According to DFT-HSE06, Ba₂MgIn₃ [Cm, no. 8] (at 1.5 GPa) has a volume per atom of 32 Å³ per atom.
At the GFN1-xTB (tight binding) level, Al4P2AsSb [P-42m] (remark: without LO-TO splitting) shows a maximum zone-center phonon frequency (no LO-TO splitting) of 393 cm-1.
At the DFT-r2SCAN level, TaNbSn [I4mm, no. 107] shows an electronic DOS in a window of about ±0.2 eV centered on the Fermi energy of 0.414 states/eV per atom, a mean Fermi speed of 4.931 10⁵ m/s, a ħω_p (directional average) of 4.082 eV, an intraband plasma energy for polarisation parallel to the basal plane of 3.905 eV, a Drude ħω_p (c-axis component) of 4.415 eV and a (ρλ)_avg over directions of 17.93 10⁻¹⁶ Ω m².
Measurements on ScCuO2 (P63/mmc) find a volume of 12.74 Å³/atom (290 K, diffraction). According to DFT-r2SCAN, 2H-ScCuO2 [P63/mmc] has a volume per atom of 13 Å³ per atom.
According to DFT-r2SCAN, CsRbTe [P4/nmm, no. 129] (ε_biax = +3% in the (001) plane) has a static dielectric constant of 6.
According to r2SCAN+SOC, BaCaCu₂Zn₂ [P3̄m1, no. 164] has an electronic DOS in a window of about ±0.2 eV centered on the Fermi energy of 0.590 states/eV per atom.
According to WC, ZnInGaSeS2Te [P1] has a formation energy of -0.6 eV atom⁻¹.
According to TM, Cs2SeI4 [I4/mmm] (+3% biaxial strain in the (001) plane, other dimensions held) has a strain energy Es of 4.778 meV/atom and an average in-plane stress (tensile positive) of 0.492 GPa.
At the optB86b-vdW level, Au₃Ag₂Sn [R32, no. 155] shows a volume per atom of 18 Å³ per atom.
According to optB86b-vdW, Au4AgIn [C2/m] has an electronic DOS in a window of about ±0.2 eV centered on the Fermi energy of 0.314 states/eV per atom.
According to rigid-ion Morse (force field), Mg₃ZnO₄ [C2/m, no. 12] (ε_biax = -0.75% in the (100) plane) has a volume per atom of 9 Å³ per atom.
At the AM05 level, CuAuSn [I4/mmm, no. 139] shows an electronic DOS in a window of about ±0.2 eV centered on the Fermi energy of 0.293 states/eV per atom.
According to DFT-r2SCAN, CaSi₃Ge [Fmm2, no. 42] (remark: doubtful: it relaxed to a cell whose proportions differ from the given one's by over 8%) has a formation energy of 0.0 eV atom⁻¹.
At the DFT (LDA) level, In₂Ga₂As₃Sb [R3m, no. 160] (remark: doubtful: it includes the strain energy of another functional's geometry) shows a formation energy of -0.2 eV atom⁻¹.
At the MACE-MPA-0 (machine-learned potential) level, LuScTi₄Co₆ [I4/mmm, no. 139] shows a compression modulus of 136 GPa.
According to r2SCAN+rVV10, 1T-MnSe₂ (ε_biax = +1.5% in the (0001) plane) has a theoretical energy band gap of 0.0 eV.
According to AM05, Hf6Al3CN2 [C2/m] has a formation energy of -1.0 eV atom⁻¹.
At the rVV10 level, WTi₂S₂Se₄ [Cm, no. 8] shows a compression modulus of 47 GPa.
At the MACE-MPA-0 (machine-learned potential) level, Cu₂NiIn [P4/mmm, no. 123] shows a compression modulus of 118 GPa.
According to DFT-PBEsol, SrCaHgP2 [Cmc21] has an electron effective mass of 0.14 mₑ.
According to SevenNet-0 (machine-learned potential), KGeO₆I [P312, no. 149] has an elastic constant C44 of 13.83 GPa, a νH of 0.295, a speed of sound (longitudinal, polycrystalline) of 4.770 km s⁻¹, a transverse elastic wave velocity in the polycrystal of 2.572 km s⁻¹ and a Debye characteristic temperature from elastic data of 343.7 K.
According to DFT-r2SCAN, SrCa₂P₂ [P3̄m1, no. 164] has a formation energy of -1.3 eV atom⁻¹.
At the DFT-PBEsol level, Be4CdSSe4 [Imm2] shows a formation energy of -0.8 eV atom⁻¹.
According to TASK, BeZn₃S₄ [P4̄m2, no. 115] has a theoretical minimum direct band gap of 4.364 eV.
According to DFT-HSE06, PdCu₂ [C2/m, no. 12] (uniaxial strain ∥ [100]: -1.2%) has an electronic DOS in a window of about ±0.2 eV centered on the Fermi energy of 0.202 states/eV per atom, a strain energy Es of 0.429 meV/atom and a σ (uniaxial, tension positive) of -0.718 GPa.
According to DFT-r2SCAN, TaMoCo₂ [Cmmm, no. 65] has a formation energy of 0.1 eV atom⁻¹.
According to DFT-HSE06, Na₄BaAs₂ [R3̄m, no. 166] has a theoretical minimum direct band gap of 1.211 eV.
According to SevenNet-0+D3(BJ) (machine-learned potential), CsYS₂ [R3̄m, no. 166] (remark: without LO-TO splitting) has a maximum zone-center phonon frequency (no LO-TO splitting) of 264 cm-1.
According to DFT-HSE06, CaLa2Ga3 [P4/mmm] has a volume per atom of 26 Å³ per atom.
At the PBE0 level, GaN (ε_biax = +2% in the (101̄0) plane) shows a lowest ω_opt(Γ) (< 0 if imaginary) of 144.2 cm-1.
At the DFT-r2SCAN level, Cd6MgS7 [R3m] shows a volume per atom of 25 Å³ per atom.
At the MACE-MPA-0 (machine-learned potential) level, MnSiO3 [R-3] (+1.6% biaxial strain in the (0001) plane, other dimensions held) shows a lowest ω_opt(Γ) (< 0 if imaginary) of 156.7 cm-1.